Calculated properties

As measured, Ga (Cmce) has a = 4.511, b = 7.645, c = 4.517 Å (diffraction, on the paper's own axes). With DFT (PBEsol), we obtain for alpha-Ga (ε_biax = +1% in the (100) plane) (remark: doubtful) a b-axis length of 7.709 Å.
With DFT (PBE), we obtain for a two-dimensional structure of I (remark: doubtful) a b-axis length of 4.745 Å.
Calculations on a two-dimensional structure of SnO with DFT (PBEsol) (remark: doubtful) yield a b-axis length of 3.755 Å.
Calculations on Ge2STe (space group Cm) (+1.2% uniaxial strain along [100]) with DFT (PBE) yield a b-axis length of 4.029 Å, a unit-cell edge length c of 6.875 Å, a theoretical density of 5.062 g/cc, a mean nearest-neighbour distance of 2.594 Å, a shortest bond length from Ge to its first coordination sphere of 2.489 Å and an average transverse strain of -0.186 %.
Calculations on AgGaSSe (space group Pm, no. 6) with DFT (PBEsol) yield a b-axis length of 3.771 Å, a unit-cell edge length c of 10.34 Å, a theoretical density of 6.379 g/cc and a lattice angle β of the conventional cell of 90.22 deg.
With DFT (PBEsol), we obtain for ordered Ga0.125Al0.875 (space group Cmmm, no. 65) (ε_[010] = -3%, uniaxial) a b-axis length of 11.03 Å and a theoretical density of 3.322 g/cc.
As measured, GeSe (orthorhombic alpha-GeSe, Pnma) has a = 10.833, b = 3.836, c = 4.395 Å (single crystal, 250.7 K, Pnma setting, single-crystal XRD, on the paper's own axes). As measured, unstrained GeSe (orthorhombic, Pnma) has a density of 5.52 g/cm³. With r2SCAN+rVV10, we obtain for alpha-GeSe (space group Pnma, no. 62) (ε_[001] = -1.5%, uniaxial) a b-axis length of 3.826 Å, a unit-cell edge length c of 4.467 Å, a theoretical density of 5.342 g/cc, a mean nearest-neighbour distance of 2.555 Å, a shortest bond length from Se to its first coordination sphere of 2.555 Å and a longest Se bond length in the first coordination shell of 2.566 Å.
Calculations on Li6S2HBr (space group C2, no. 5) with DFT (PBEsol) (remark: doubtful) yield a b-axis length of 5.843 Å.
Calculations on a two-dimensional structure of GeS with DFT (PBEsol) (remark: doubtful) yield a b-axis length of 4.020 Å.
With DFT-LDA, we obtain for TaNbO5 (space group Pm, no. 6) (remark: doubtful) a b-axis length of 3.807 Å, a mean nearest-neighbour distance of 1.892 Å and a shortest bond length from O to its first coordination sphere of 1.837 Å.
Calculations on CuGaF4 (space group Cmmm, no. 65) with PBE+D3(BJ) (remark: doubtful) yield a b-axis length of 7.279 Å.
In experiments on KCuO2 (Cmcm), b = 11.686 Å (powder, time-of-flight neutron diffraction, on the paper's own axes). With DFT (PBEsol), we obtain for KCuO2 (space group Cmcm, no. 63) a b-axis length of 11.47 Å, a unit-cell edge length c of 5.416 Å, a theoretical density of 3.226 g/cc and a mean nearest-neighbour distance of 2.030 Å.
With DFT (PBEsol), we obtain for Cs2AuCuO4 (space group Amm2, no. 38) a b-axis length of 5.234 Å, a unit-cell edge length c of 12.11 Å, a theoretical density of 5.361 g/cc and a mean nearest-neighbour distance of 2.120 Å.
With DFT (PBEsol), we obtain for a two-dimensional structure of CdSn5O6 (remark: doubtful) a b-axis length of 10.56 Å.